Computed values

| Compound | Symmetry | Case | Functional | Remark | Cell volume per atom [Å³ per atom] | experiment |
|---|---|---|---|---|---|---|
| MgGeAs₂ | I4̄2d | P = 0.5 GPa | r²SCAN | - | 24.5 | - |
| C8H6N2O2Te4 | P-1 | at 4 GPa | rVV10 | doubtful: the cell isn't fully relaxed | 12.3 | - |
| Si | C2/m | - | Tersoff (force field) | - | 21.1 | Si (Fd-3m): volume 20.02 Å³/atom (diffraction) |
| C₁₀H₁₄O₄Pt | P1̄ | - | r2SCAN+rVV10 | - | 9.0 | volume 9.54 Å³/atom (200 K, diffraction) |